We ran HSE on LuAlB2O6 (R-3) (+1.6% biaxial strain in the (0001) plane) and found that its volume is 10 Å³/atom. When In$_4$SbTe$_3$S (Cm, no. 8) is calculated with GGA-PBEsol, the density of states within about 0.2 eV of the Fermi level is 0.265 states/eV per atom. When Fe5Co5PtNi (Imm2) (+1% biaxial strain in the (001) plane) is calculated with EAM (force field), the volume is 11 Å³/atom. We ran rev-vdW-DF2 on Fe2P-type Pd$_2$Si (-1% biaxial strain in the (10-10) plane) and found that its density of states within about 0.2 eV of the Fermi level is 0.209 states/eV per atom. When AlNaSi (P4/nmm, no. 129) is calculated with r2SCAN+rVV10, the theoretical band gap is 0.0 eV. Experiment gives it a band gap of 0 eV (a metal, no gap). When Mg4ZnSe5 (R3m) is calculated with PET-OMAD-S (machine-learned potential), the elastic constant C44 is 11.08 GPa, the Poisson's ratio (Hill average) is 0.368, the longitudinal speed of sound in a polycrystal is 4.303 km/s, the transverse speed of sound in a polycrystal is 1.967 km/s and the elastic Debye temperature is 224.6 K. When GeSe$_2$ (I$\bar{4}$2d, no. 122) (at 2 GPa) is calculated with DFT-LDA (remark: doubtful: it relaxed to a cell whose proportions differ from the given one's by over 8%), the hole mass (harmonic mean over directions) is 0.278 m_e. When C14Cl8S2 (P21/c) is calculated with SevenNet-l3i5+D3(BJ) (machine-learned potential), the bulk modulus is 14 GPa. When Ag9Al5Zn (R3) is calculated with PET-OMAD-S (machine-learned potential) (remark: without LO-TO splitting), the highest zone-center phonon frequency is 283 cm-1. We ran GGA-PBEsol on Ir2HgGa (P42/mmc) and found that its extinction coefficient at 193 nm is 2.297. We ran PET-MAD-S 1.6 (machine-learned potential) on PbPt$_{10}$Si (Pmmm, no. 47) and found that its lowest optical phonon at the zone centre (negative if imaginary) is -85.39 cm⁻¹. When Cr$_3$Mo$_2$C$_2$ (C2/m, no. 12) is calculated with AM05 (remark: doubtful: it includes the strain energy of another functional's geometry), the formation energy is -0.1 eV/atom. When AlAsO$_4$ (C222$_1$, no. 20) (-3% biaxial strain in the (001) plane) is calculated with r²SCAN, the theoretical smallest direct gap is 4.878 eV. When CrVP$_8$ (C2, no. 5) is calculated with PBEsol+DMFT, the largest lasting moment of a d shell in the paramagnet is 0.407 μB, the largest instantaneous moment of a d shell is 1.914 μB and the mass enhancement of the quasiparticles is 1.435. When RhPtMg$_4$ (Cmmm, no. 65) is calculated with SCAN, the volume is 17 Å³/atom. When Mo2ZrSnS8 (P2/m) is calculated with MS1, the density of states within about 0.4 eV of the Fermi level is 0.416 states/eV per atom. We ran GGA-PBEsol on Fe$_4$NbV (F$\bar{4}$3m, no. 216) (remark: doubtful) and found that its elastic constant C44 is 130.0 GPa, its largest spin moment on one atom is 0.957 μB, its Poisson's ratio (Hill average) is 0.269, its longitudinal speed of sound in a polycrystal is 6.509 km/s, its transverse speed of sound in a polycrystal is 3.657 km/s and its elastic Debye temperature is 531.3 K. We ran r²SCAN on RuCo$_5$Mo$_2$ (Amm2, no. 38) (remark: doubtful: it includes the strain energy of another functional's geometry) and found that its formation energy is 0.1 eV/atom. We ran SOGGA on NiCo$_2$Fe$_5$ (Cmm2, no. 35) (+2% uniaxial strain along [100], other dimensions held) and found that its net magnetic moment is 2.0 μB/atom. When Pd$_2$Fe$_5$Mn (Pmmm, no. 47) (-1% biaxial strain in the (001) plane) is calculated with r²SCAN, the density of states within about 0.2 eV of the Fermi level is 0.640 states/eV per atom, the spin polarisation near the Fermi level is -58.46 %, the largest spin moment on one atom is 3.849 μB, the energy relative to the unstrained cell is 1.036 meV/atom and the mean in-plane stress, positive in tension is -1.012 GPa. We ran PET-OMat-S (machine-learned potential) on InHf3Bi5 (P6/mmm) and found that its volume is 31 Å³/atom. We ran HSE on SnGa$_2$ZnO$_6$ (R3, no. 146) (+3% uniaxial strain along [11-20], other dimensions held) and found that its mean distance to the nearest neighbour is 1.964 Å, its shortest distance from Zn to its first shell of neighbours is 2.041 Å and its longest distance from Zn to its first shell of neighbours is 2.315 Å. When NiMg$_2$Sr (Cmcm, no. 63) is calculated with PET-OMat-S (machine-learned potential) (remark: without LO-TO splitting), the highest zone-center phonon frequency is 253 cm-1. When Fe$_{11}$Si (Cmmm, no. 65) is calculated with SevenNet-0 (machine-learned potential), the bulk modulus is 152 GPa.